DFT results

1. W-Co compound WCo<sub>3</sub> in Pm-3m: r²SCAN+rVV10 volume per atom 11.2 Å3/atom [lab value: WCo3 (P63/mmc): volume 11.69 Å³/atom (diffraction)]
2. Sb<sub>4</sub>Se<sub>2</sub>STe<sub>3</sub> in Cm: DFT-PBEsol volume per atom 28.0 Å3/atom
3. Mg<sub>4</sub>Zn<sub>3</sub>O<sub>7</sub> (magnesium zinc oxide) in R-3m, -1.5% [1-100] uniaxial strain: DFT-PBEsol volume per atom 9.4 Å3/atom
4. cubic cesium lead tribromide, +2.4% [110] uniaxial strain: DFT-PBE volume per atom 43.6 Å3/atom [lab value: unstrained CsPbBr3 (Pm-3m): volume 40.45 Å³/atom (diffraction)]
5. CsCl-type lithium auride in Pm-3m: LAK volume per atom 16.6 Å3/atom
6. Nb<sub>4</sub>VSe<sub>8</sub> (niobium vanadium selenide) in P6<sub>3</sub>/mmc, under 4 GPa: PET-OMat-S (machine-learned potential) volume per atom 19.9 Å3/atom
7. InGa<sub>2</sub>AlS<sub>6</sub> (indium gallium aluminum sulfide) in Cm: DFT-PBE volume per atom 20.9 Å3/atom
8. CSi<sub>7</sub> in Pm: DFT-PBE volume per atom 17.6 Å3/atom
9. tungsten trisulphide (WS<sub>3</sub>) in P4/nmm: DFT-PBE volume per atom 33.0 Å3/atom
10. Li<sub>2</sub>SbNbO<sub>6</sub> in P4/m: DFT-PBEsol volume per atom 11.2 Å3/atom
11. Cr<sub>6</sub>Tb<sub>2</sub>AsP<sub>4</sub> in I4/mmm: DFT-PBE volume per atom 15.5 Å3/atom
12. Ti<sub>2</sub>MgO<sub>4</sub> spinel in Fd-3m, -1.6% equibiaxial strain in (001): PET-OMat-S (machine-learned potential) volume per atom 11.0 Å3/atom